Simulation summary

- orthorhombic Cd2Zn3S2Se3 (No. 44), +0.5% biaxial strain in the (001) plane: r2SCAN theoretical smallest direct gap 1.492 eV
- InGaZnO4 (R3m), -1% biaxial strain in the (10-10) plane: HSE06 theoretical smallest direct gap 2.994 eV; vs experimental value: unstrained InGaZnO4 (R-3m): band gap 3.5 eV (single crystal)
- orthorhombic BaSrMgAs2 (No. 36): HSE06 theoretical smallest direct gap 1.764 eV
- trigonal Se (No. 152): HSE06+D3(BJ) theoretical smallest direct gap 1.457 eV; vs experimental value: smallest direct gap 1.95 eV (at an unstated temperature)
- tetragonal CuAl2AsSe2 (No. 119): mBJ theoretical smallest direct gap 1.354 eV
- Cd2Zn2S3Se (R3m): HSE06 theoretical smallest direct gap 2.185 eV, hole mass (harmonic mean over directions) 0.388 m_e
- SrCaAgAs (F-43m): B3PW91 theoretical smallest direct gap 0.665 eV
- InAlP2 (P-4m2), +3% biaxial strain in the (100) plane, other dimensions held: HSE06 theoretical smallest direct gap 1.867 eV; vs experimental value: In0.5Al0.5P (zincblende random alloy, F-43m): smallest direct gap 2.6 eV (film, low-temperature optical absorption)
- cubic C (No. 227): PBEsol theoretical smallest direct gap 5.580 eV; vs experimental value: smallest direct gap 7.3 eV (diamond, 298 K)
- Na2Li4PSb (Pmm2): GW (G₀W₀@r2SCAN) theoretical smallest direct gap 1.570 eV
- rhombohedral Ba2LaTaO6 (No. 148), +2.4% uniaxial strain along [1-100]: ωB97X (remark: doubtful: the cells may differ in a second way, such as a distortion that only some of them made, so their differences needn't come from the stated change) theoretical smallest direct gap 10.29 eV
- trigonal Pb5SnS5Se (No. 156), +3.6% biaxial strain in the (0001) plane, other dimensions held: AM05 (remark: doubtful: a control may not isolate what it is meant to, or may not be quite as described) theoretical smallest direct gap 0.427 eV
- orthorhombic ordered AlP0.5Sb0.5 (No. 26), +1% biaxial strain in the (001) plane: rev-vdW-DF2 theoretical smallest direct gap 0.821 eV
- rhombohedral InAlZnO4 (No. 160): HSE06 theoretical smallest direct gap 3.621 eV
- Al5As4Sb (R3m): HSE06 theoretical smallest direct gap 1.555 eV
- orthorhombic CsLiCu2Br4 (No. 23), +0.5% uniaxial strain along [100]: DD-RSH-CAM (remark: doubtful: the differences between the cells may be largely numerical noise or rounding) theoretical smallest direct gap 6.511 eV
- orthorhombic K2PtTe2 (No. 36): LDA theoretical smallest direct gap 1.239 eV
- tetragonal InGa2AlSb4 (No. 111): r2SCAN+rVV10 theoretical smallest direct gap 0.491 eV
- tetragonal LaBi2O4Br (No. 123), on the lattice of YBi2O4Br: WC theoretical smallest direct gap 1.805 eV
- tetragonal LiAgSc2Te4 (No. 82): PBE0 theoretical smallest direct gap 3.353 eV
- wurtzite ZnO (P63mc): LDA theoretical smallest direct gap 0.806 eV; vs experimental value: band gap 3.35 eV (hexagonal)
- MgHgS2 (Pmmn), on the lattice of MgCdS2: HSE06 theoretical smallest direct gap 1.058 eV
- orthorhombic Mg3SrO4 (No. 65): r2SCAN theoretical smallest direct gap 4.004 eV
- MgLa2SiO6 (I4/m), -1.2% biaxial strain in the (001) plane: r2SCAN theoretical smallest direct gap 4.083 eV